Computed values

cubic Mg3N2 by DFT (LDA) -> theoretical largest Eg near the Fermi energy 1.735 eV, theoretical E_gap (HOMO-LUMO) 1.735 eV; vs observed: band gap = 2.8 eV (anti-bixbyite)
Ta5As2P3 (space group P-6m2), neutral Ta vacancy (site 3 of 3), 30-atom cell by DFT-PBEsol -> density of electronic states g(E) within roughly 0.4 eV on either side of the Fermi level 0.494 states/eV per atom
CaAgAsO4 (space group I-4), neutral F interstitial (F_i), 28-atom supercell by HSE12 -> theoretical largest Eg near the Fermi energy 2.202 eV, theoretical E_gap (HOMO-LUMO) 1.900 eV, net magnetic moment of the simulation cell (spin only) 1 μ_B, maximum site-projected spin moment 0.529 μ_B
CaSn2O3 (space group Pnma), sheet, 1 layer by TPSS -> E_vac − E_CBM 2.65 eV
Rb2KTeH (space group P4/mmm), Bi incorporated on the Te sublattice (Bi_Te), 1-in-8 replacement by MS0 -> net magnetic moment of the simulation cell (spin only) 1 μ_B
La4BBrCl4 (space group C2/m) by DFT-PBEsol -> min. optical phonon freq. at Γ (imag. as negative) 28.46 1/cm
Tl2CrFCl3 (space group Immm) by HISS -> net spin moment 0.57 Bohr magnetons per atom
Y2Au2Pb, thin film exposing the (100) face, roughly 8 Å in thickness, outermost Au sites occupied by Cd by GAM -> electron work function 3.46 eV
SrMg4Zn (space group Pmma) by HSEsol -> density of electronic states g(E) within roughly 0.4 eV on either side of the Fermi level 0.429 states/eV per atom
UMoC2 (space group Pnma), (001) face, slab thickness = 16.5 Å by HISS -> theoretical VBM–CBM gap 0.00 eV
BaRuIn3 (space group Pm-3m), neutral Ru vacancy defect (Vac_Ru), vs. pure elements, 40 atoms/cell by PET-OMAD-S (machine-learned potential) -> formation enthalpy 0.20 eV
AlPSiS (space group P3m1), nanosheet, 2-layer stack by r2SCAN+D3(BJ)-ATM -> cleavage energy 0.26 J/m²
MgAg2SiTe4 (space group I-42m) by DFT-PBEsol -> min. optical phonon freq. at Γ (imag. as negative) 29.90 1/cm
Ta2Pd (space group Fmmm), Nb incorporated on the Ta sublattice (Nb_Ta), 1-in-18 replacement by r2SCAN-L -> density of electronic states g(E) within roughly 0.4 eV on either side of the Fermi level 0.783 states/eV per atom
Sr4MnRe3Si4 (space group I-42m) by DFT-HSE06 (remark: not the ground state) -> net spin moment 0.46 Bohr magnetons per atom
HfZrS3Se (space group C2/m), nanosheet, 1L by HSE06+D3 -> cleavage energy 0.24 J/m²
CaPd4Ga6 (space group P-6m2), Al incorporated on the Ga sublattice (Al_Ga) (11-fold site), x_Al = 16.7% by DFT-PBEsol -> density of electronic states g(E) within roughly 0.4 eV on either side of the Fermi level 0.358 states/eV per atom
Cr2Mn (space group P-3m1), (11-20) face, slab thickness = 9.8 Å by vdW-DF3-opt1 -> density of electronic states g(E) within roughly 0.2 eV on either side of the Fermi level 1.494 states/eV per atom
Ga2AlPAs2 (space group P3m1), neutral Al vacancy defect (Vac_Al) (next to 1 As and 3 P), vs. pure elements, 48 atoms/cell by DFT-r2SCAN -> formation enthalpy 4.82 eV
CrB-type NbB (space group Cmcm), Cl incorporated on the B sublattice (Cl_B), 1-in-14 replacement by DFT-r2SCAN -> density of electronic states g(E) within roughly 0.4 eV on either side of the Fermi level 0.344 states/eV per atom
Hf4NiGe4 (space group C2/m), (110) surface, 3.5 Å film by DFT-HSE06 -> density of electronic states g(E) within roughly 0.2 eV on either side of the Fermi level 0.501 states/eV per atom
Ge7Si (space group Pm), neutral Si vacancy defect (Vac_Si) (site 1 of 2), silicon-rich, 32 atoms/cell by DFT-HSE06 (remark: doubtful: it includes the strain energy of another functional's geometry) -> formation enthalpy 2.96 eV
HfZrPtTe6 (space group P3m1), neutral Te vacancy defect (Vac_Te) (site 5 of 6), 36-atom supercell by DFT-r2SCAN -> density of electronic states g(E) within roughly 0.4 eV on either side of the Fermi level 0.299 states/eV per atom
NdY3S6 (space group P2_1/m), (100) face, slab thickness = 10.3 Å by DFT-HSE06 -> theoretical VBM–CBM gap 1.19 eV
Rh2AgZn3 (space group Cmmm), (010) face, slab thickness = 6.3 Å by DFT-HSE06 -> density of electronic states g(E) within roughly 0.2 eV on either side of the Fermi level 0.215 states/eV per atom
BaRu2Ge2 (space group Fddd), (010) face, slab thickness = 15.7 Å by DFT-r2SCAN -> density of electronic states g(E) within roughly 0.2 eV on either side of the Fermi level 0.514 states/eV per atom
skippenite (Bi2Se2Te) (space group R-3m) by HSE06+D3(BJ) -> theoretical largest Eg near the Fermi energy 1.110 eV, theoretical E_gap (HOMO-LUMO) 1.110 eV; vs observed: Bi2Se2Te (alloy, R-3m): band gap = 0.25 eV (ARPES at 10-80 K)
Mo5RuAgAl (space group Pmm2), Sn incorporated on the Al sublattice (Sn_Al), 1-in-4 replacement by DFT-HSE06 -> density of electronic states g(E) within roughly 0.4 eV on either side of the Fermi level 0.465 states/eV per atom
TiAg4Al (space group Cmmm) by LAK -> density of electronic states g(E) within roughly 0.4 eV on either side of the Fermi level 0.433 states/eV per atom
Al5P3Sb2 (space group Imm2), (100) face, slab thickness = 8.1 Å by HISS -> theoretical VBM–CBM gap 2.05 eV
melilite-type Ba2CuGe2O7 by DFT-r2SCAN -> mean atomic volume 16.4 Å^3/atom
CsK3Au2Sb2 (space group Pm), neutral K vacancy defect (Vac_K) (site 2 of 3), 32-atom supercell by DFT-HSE06 -> theoretical largest Eg near the Fermi energy 1.093 eV, theoretical E_gap (HOMO-LUMO) 0.074 eV, net magnetic moment of the simulation cell (spin only) 1 μ_B, maximum site-projected spin moment 0.111 μ_B